First-principles data

compound; space group; case; observed; theory; remark; volume [Å³/atom]
ScFeSb (scandium iron antimonide); P63mc; FM spin arrangement; -; GGA-PBEsol; -; 17.7
Ag-Ni compound Ag8Ni; I4/mmm; under biaxial strain of +3% in the (001) plane; -; GGA-PBEsol; -; 16.1
LuScC3N6; Cm; -; -; r²SCAN; -; 11.5
Mn-Fe-Pt compound MnFe4Pt3; Pm; under biaxial strain of -2% in the (001) plane; -; r²SCAN; -; 13.4
Cu3CS4; I-42m; +0.5% uniaxial strain along [001]; -; r²SCAN; -; 15.4
Hf3Si (hafnium silicide); Pmmn; -; -; GGA-PBEsol; -; 18.8
SrMgO4 (strontium magnesium oxide); C2; -; -; GGA-PBEsol; -; 12.1
ScAu2O4; I41/a; -; -; GGA-PBEsol; -; 11.7
SrCu2AsF8; P-1; -; -; GGA-PBEsol; -; 13.8
Cd4Zn2S3Te3; Cm; +1% biaxial strain in the (001) plane; -; HSE; -; 28.3
PbSn2ZnTe4; Pmm2; at 0.5 GPa; -; PET-OMat-S (machine-learned potential); -; 31.9
Zr4TaC4 (zirconium tantalum carbide); I4/m; -; -; PET-OMAD-S (machine-learned potential); -; 13.7
SnC2O4; C2/c; -0.5% biaxial strain in the (001) plane; -; rev-vdW-DF2; -; 13.4
ordered InSe0.5S0.5; P-3m1; -; -; LDA; -; 26.3
Y-Ir-Co compound Y2Ir2Co; Immm; at p = 15 GPa; -; N12; -; 17.1
MoCrIr6; P4/mmm; -; -; GGA-PBEsol; -; 13.9
BaTiO3; P63/mmc; -; BaTiO3 (R3m): volume = 12.85 Å³/atom (diffraction); OFR2; -; 14.3
Zr4B3C; Pm-3m; -; -; GGA-PBEsol; -; 13.9
Zr-Ti-Au-Ag compound ZrTi7Au2Ag2; I4mm; under biaxial strain of +1.5% in the (001) plane; -; SevenNet-l3i5 (machine-learned potential); -; 17.9
Cs2PbZn2S4; C2/m; -; -; GGA-PBEsol; -; 26.8
Al3B3N5As; Cm; -; -; LDA; -; 12.0
CdTe2O5; C2/c; -; -; MS1; -; 16.4
Fe-Sn compound Fe8Sn; I4/mmm; -; -; GGA-PBEsol; -; 12.0
Ti-Nb-Cu-Al compound Ti2NbCu6Al3; P4/mmm; under biaxial strain of -0.5% in the (001) plane; -; HSE; -; 13.8
InAlAsSb; Pmc21; -; -; PET-OMAD-S (machine-learned potential); -; 28.4
ScZr2NbC4 (scandium zirconium niobium carbide); P-1; -; -; r²SCAN; -; 12.4
Fe2PtNi4; Imm2; -; -; PET-OMat-S (machine-learned potential); -; 11.9
Te2O2SeS; Pm; under biaxial strain of -1% in the (001) plane; -; rev-vdW-DF2; doubtful: it relaxed to a cell whose proportions differ from the given one's by over 8%; 18.9
GeSb2S4; R3m; -; -; rev-vdW-DF2; -; 23.2
W-Ir-Cu-Ni compound W2Ir4CuNi; P4/nmm; -; -; GGA-PBEsol; -; 13.7
W6PtRh; P4/mmm; -; -; r²SCAN; -; 15.5
Mg3MoN4 (magnesium molybdenum nitride); C2/m; -; -; HSE; -; 12.1